Measurements on CaZnGe2O6 (C2/c) find a volume of 12.01 Å³/atom (298 K, diffraction). With rigid-ion Morse (force field), we obtain for clinopyroxene CaZnGe2O6 (space group No. 15) a mean atomic volume of 12.4 Å^3/atom.

Calculations on NbCoC2 (space group P4/mmm) with DFT (r2SCAN) yield a mean atomic volume of 10.0 Å^3/atom.

Calculations on BaTa2O6 (space group No. 162) with PET-MAD-S 1.6+D3(BJ) (machine-learned potential) yield a mean atomic volume of 15.4 Å^3/atom.

Calculations on WGaSe4 (space group C2/m) with SG4 yield a mean atomic volume of 20.8 Å^3/atom.

With DFT-PBEsol, we obtain for Ta5Ru (space group P4/mmm) a mean atomic volume of 16.8 Å^3/atom.

With DFT-PBEsol, we obtain for Ta3NbNi4Pt4 (space group Pmm2) a mean atomic volume of 14.2 Å^3/atom.

With DFT (r2SCAN), we obtain for Ru4Sb3AsS4 (space group No. 1) a mean atomic volume of 18.0 Å^3/atom.

With hybrid DFT (HSE06), we obtain for K2Ti2O5 (space group No. 12) a mean atomic volume of 15.7 Å^3/atom.

Calculations on Ir3CoSi2 (space group No. 26) with SevenNet-l3i5 (machine-learned potential) yield a mean atomic volume of 13.2 Å^3/atom.

Calculations on MnPd5Ni6 (space group No. 25) with MACE-MPA-0 (machine-learned potential) yield a mean atomic volume of 13.2 Å^3/atom.

Calculations on Nb2Ta3Al (space group No. 166) with mBEEF yield a mean atomic volume of 17.5 Å^3/atom.

Calculations on LaGa (space group Cmcm) with r2SCAN+SOC yield a mean atomic volume of 25.4 Å^3/atom.

Calculations on Co4W2SiGe3 (space group No. 38) with DFT (r2SCAN) yield a mean atomic volume of 13.0 Å^3/atom.

Calculations on AgAuCu2In8 (space group No. 139) with HSE12+SOC yield a mean atomic volume of 22.4 Å^3/atom.

Calculations on CoPSe (space group Pbca) with PET-OMat-S (machine-learned potential) yield a mean atomic volume of 14.9 Å^3/atom.

Calculations on Ba5SrS5O (space group Cm) with DFT-PBEsol yield a mean atomic volume of 29.1 Å^3/atom.

Calculations on Sn2SiGe4C (space group No. 6) with DFT (r2SCAN) yield a mean atomic volume of 22.1 Å^3/atom.

Calculations on Sn2Pb3SeTe4 (space group No. 139) with DFT (r2SCAN) yield a mean atomic volume of 32.8 Å^3/atom.

Calculations on SrCu3Si2 (space group P63/mmc) with DFT (r2SCAN) yield a mean atomic volume of 16.9 Å^3/atom.

With hybrid DFT (HSE06), we obtain for NbVAu (space group No. 65) a mean atomic volume of 16.0 Å^3/atom.

Calculations on SnCd3SSe3 (space group No. 42) with DFT (r2SCAN) yield a mean atomic volume of 23.3 Å^3/atom.

Calculations on Cs2Rb2Na4SeS3 (space group No. 107) with hybrid DFT (HSE06) yield a mean atomic volume of 30.1 Å^3/atom.

With DFT-PBEsol, we obtain for Sc6Ga2O (space group No. 225) a mean atomic volume of 18.0 Å^3/atom.

Calculations on Pt8PdAl2 (space group No. 12) with DFT (r2SCAN) yield a mean atomic volume of 14.9 Å^3/atom.